First-principles data

Within MEAM (force field), L12 Pd3Ti (remark: without LO-TO splitting) is found to have a highest optical phonon frequency at Γ of 260 cm^-1. Within HSE06, cubic perovskite barium ruthenate is found to have a calculated energy gap of 0.00 eV. LiHfRhPb [F-43m] was studied in r2SCAN, where its mean atomic volume equals 17.1 Å³ per atom. Within PBEsol, SrCaO2 [I41/amd] is found to have a mean atomic volume of 15.3 Å³ per atom. Within PBEsol, LuTiN2 [R-3m] is found to have a ρ × λ (directional average) of 10.46 10⁻¹⁶ Ω m², a basal-plane ρλ of 11.13 10⁻¹⁶ Ω m², a ρλ along the c-axis of 9.342 10⁻¹⁶ Ω m², a Voigt-Reuss-Hill Poisson ratio ν_VRH of 0.203, a longitudinal sound velocity vl (polycrystalline) of 7.044 km s⁻¹ and a transverse elastic wave velocity in the polycrystal of 4.302 km s⁻¹. rock-salt indium nitride [Fm-3m] (ε_[110] = -3%, uniaxial) was studied in HSE06 (remark: without LO-TO splitting), where its highest optical phonon frequency at Γ equals 333 cm^-1. As measured, InN (F-43m) has a highest zone-centre phonon of 457 cm⁻¹ (film, Raman scattering). S3Se3Sn2Ti [P3m1] was studied in HSE06+D3(BJ), where its elastic stiffness c13 equals 15.50 GPa, its elastic stiffness c33 equals 46.07 GPa, its elastic stiffness c44 equals 14.44 GPa and its Voigt-Reuss-Hill Poisson ratio ν_VRH equals 0.234. Within HSE06, ZrGe5O3 [P31m] is found to have a mean atomic volume of 15.4 Å³ per atom. InO2V [R-3m] was studied in PBEsol, where its magnetic moment equals 0.42 μB/atom. Within PET-OMat-S (machine-learned potential), Co2PbSn3 [Fmm2] (external pressure of 4 GPa) is found to have a lowest optical phonon frequency at Γ (imaginary shown as negative) of 95.43 cm^-1. As2KTa [I-42d] (under biaxial strain of +0.8% in the (001) plane) was studied in r2SCAN (remark: without LO-TO splitting), where its highest optical phonon frequency at Γ equals 299 cm^-1. Within PBEsol, Cs2F6Pb [P-3m1] is found to have an elastic stiffness c33 of 28.33 GPa, an elastic stiffness c44 of 10.34 GPa, a Voigt-Reuss-Hill Poisson ratio ν_VRH of 0.299, a longitudinal sound velocity vl (polycrystalline) of 2.529 km s⁻¹, a transverse elastic wave velocity in the polycrystal of 1.355 km s⁻¹ and a Debye temperature ΘD from the average sound velocity of 166.6 K. Ta2CAs [R3m] was studied in PET-MAD-S 1.6 (machine-learned potential), where its shear modulus (VRH average) equals 111.5 GPa, its polycrystalline Young's modulus (Hill) equals 280.5 GPa, its elastic stiffness c11 equals 313.2 GPa, its elastic stiffness c12 equals 101.5 GPa, its elastic stiffness c13 equals 148.9 GPa and its elastic stiffness c33 equals 315.0 GPa. CsNbS2 [P-6m2] was studied in MACE-MPA-0+D3(BJ) (machine-learned potential), where its bulk modulus B equals 89 GPa. ordered Hf0.25Zr0.5Ti0.25O2 [Pm] was studied in r2SCAN, where its lowest optical phonon frequency at Γ (imaginary shown as negative) equals 15.39 cm^-1, its ε∞ (isotropic average) equals 3.185 and its long-wavelength refractive index n∞ averaged over polarisation directions equals 1.785. Within HSE06, copper(I) nitrate (CuNO3) [R-3c] is found to have a lattice parameter along the a axis of 4.816 angstrom, a unit-cell parameter c of 16.13 angstrom, a ρ of 3.861 g/cm³ and a nearest-neighbor distance averaged over all atoms of 1.449 angstrom. BiBr6Li2Tl [R-3] was studied in PBEsol, where its mean atomic volume equals 32.4 Å³ per atom. MoPtRuTi [Ama2] was studied in HSEsol+SOC, where its mean atomic volume equals 14.6 Å³ per atom. Within PBEsol+DMFT, ordered Hf0.25Ti0.75 [Cmcm] is found to have a largest paramagnetic-state d-shell local moment at long times of 0.157 Bohr magnetons, a largest instantaneous d-shell magnetic moment of 1.671 Bohr magnetons and a ratio of the quasiparticle effective mass to the band mass of 1.188. Within PBEsol, calcium peroxide (CaO2) [Pna21] (under biaxial strain of -3% in the (001) plane) is found to have an ε(0) of 9.5. Within SG4, ordered Cu2ZrSe2.5S0.5 [Cm] is found to have a ΔH_mix relative to Cu2ZrS3 (C2/m) and Cu2ZrSe3 (C2/m) of 8.562 meV atom⁻¹. ordered Ga0.75Al0.25Sb [P-4m2] was studied in N12, where its mean atomic volume equals 28.6 Å³ per atom. AlCuMg [Imma] (external pressure of 15 GPa) was studied in HSE06, where its mean atomic volume equals 13.9 Å³ per atom. BaLaCuO4 [I4mm] was studied in OFR2, where its mean atomic volume equals 13.7 Å³ per atom.